Crystal  Space group  Functional  K_0 [GPa]  experiment
SrIr8O20  P-421m  r2SCAN meta-GGA  142  -
L12 Pd3Fe  -  r2SCAN meta-GGA  187  bulk modulus = 188 GPa (atomically ordered cubic (Cu3Au type), single crystal, high-pressure single-crystal neutron diffraction)
GaCo2Ta2Sb  P-4m2, no. 115  r²SCAN+rVV10  193  -
Ag3Pt10Rh3Ni2  P-3m1, no. 164  r2SCAN meta-GGA  218  -
ZnI2 (zinc(II) iodide)  P1, no. 1  r²SCAN+rVV10  15  -
Cs4HfIn4SiP8  I222  GGA-PBEsol  27  -
CdMg4Te5  I-4, no. 82  r2SCAN meta-GGA  38  -
GaBiY2O7  P-1, no. 2  r2SCAN meta-GGA  122  -
SnLiN  P63mc, no. 186  r²SCAN+rVV10  60  -
PdRuSbTe3  Pca21  r²SCAN+rVV10  103  -
MgMoTeO6 (magnesium tellurite molybdate)  P21212, no. 18  r²SCAN+rVV10  68  -
Cs2PbC14Bi6  Pm, no. 6  r²SCAN+rVV10  48  -
Zn8Au7Ag12Ir  R3m, no. 160  r2SCAN meta-GGA  118  -
Ho2Mn2O7  Imm2  r²SCAN+U  193  -
Al4PS2Br5  Cmc21, no. 36  r²SCAN+rVV10  15  -
Na2P  P-6m2  r2SCAN meta-GGA  27  -